Calculations on Ba₂HgS₅ (space group Pnma, No. 62) with PBE+D3 yield a calculated E_gap of 1.6 eV. With RPBE, we obtain for BaZnOS (space group Cmcm, No. 63) a calculated E_gap of 2.3 eV. As measured, it has a band gap of 3.9 eV (powder, diffuse reflectance). With evGW0, we obtain for CaWO₄ (space group I4₁/a, No. 88) (at the r²SCAN equilibrium geometry) a calculated E_gap of 6.9 eV. Calculations on CaGa2O4 (space group Pna21) with revPBE yield a calculated E_gap of 3.0 eV. With PBEsol-1/2, we obtain for K₃B₆O₁₀Cl (space group R3m, No. 160) (at the r²SCAN equilibrium geometry) a calculated E_gap of 8.2 eV. Calculations on NiO (space group Fm-3m, No. 225) with HSE06 yield a calculated E_gap of 4.5 eV. When NiO (Fm-3m) is measured, the band gap is 3.7 eV (rock salt). With HSEsol, we obtain for alpha-KHF₂ a calculated E_gap of 9.3 eV. With PBEsol-1/2, we obtain for alpha-GaF₃ (at the r²SCAN equilibrium geometry) a calculated E_gap of 8.1 eV. Experimentally, it has a band gap of 9.8 eV. Calculations on Tl₃AsSe₃ (space group R3m, No. 160) (structure relaxed with r2SCAN+rVV10) with PBEsol-1/2 yield a calculated E_gap of 1.6 eV. Measurements on it find a band gap of 1.3 eV. Calculations on LaCuOSe (space group P4/nmm, No. 129) with PBE yield a calculated E_gap of 1.5 eV. In the lab, it shows a band gap of 2.82 eV (tetragonal, direct). With HSE06, we obtain for defect stannite HgIn₂Te₄ (structure relaxed with r2SCAN+rVV10) a calculated E_gap of 1.2 eV. When it is measured, the band gap is 0.9 eV (defect stannite, single crystal, 300 K, direct, E perpendicular to c, electroreflectance). Calculations on barium hexaferrite (BaFe₁₂O₁₉) (DFT+U geometry obtained with the r2SCAN functional) with HISS yield a calculated E_gap of 3.6 eV.